PBE run on Sc₃ZrS₄ [Pm3̄m, #221] finished: formation energy per atom = -1.76 eV per atom
r2SCAN+rVV10 run on NaZnScSe₃ [Pnma, #62] finished: formation energy per atom = -1.44 eV per atom
r²SCAN run on PdIn₂Sn₂ [P4bm, #100] finished: net spin moment = 0.00 μ_B/atom
r2SCAN+rVV10 run on HgWO4 [I41/a] finished: volume per atom = 12.8 A^3/atom [measured: HgWO4 (C2/c): volume 13.47 Å³/atom (295 K, diffraction)]
PBEsol run on LaCuCd [P6̄2m, #189] finished: shear modulus = 21 GPa, Young modulus = 57 GPa
r²SCAN run on RhBi₂ [P2₁/c, #14] finished: calculated E_gap = 0.00 eV [measured: RhBi2 (phase not stated): band gap 0 eV (a metal, no gap)]
r²SCAN run on ordered Mg₀.₅Zn₀.₅As₂ [F222, #22] finished: electron effective mass m* = 0.21 m₀
r2SCAN+rVV10 run on BaPdS2 [Cmcm] finished: calculated E_gap = 0.32 eV
isotropic Eliashberg theory in r2SCAN run on RbIr₂As₂ [I4/mmm, #139] finished: Tc obtained from the isotropic Eliashberg equations with the r²SCAN functional = 0.0 K
r2SCAN, of the electrons alone, at long wavelengths run on LiSbP₂Se₆ [P3̄1c, #163] finished: refractive index = 2.786, birefringence Δn = 0.790
r²SCAN run on KCu₃S₃ [P6̄2m, #189] finished: formation energy per atom = -0.46 eV per atom
HSE06 run on BaIn₂Te₄ [Cccm, #66] finished: calculated smallest direct gap = 1.85 eV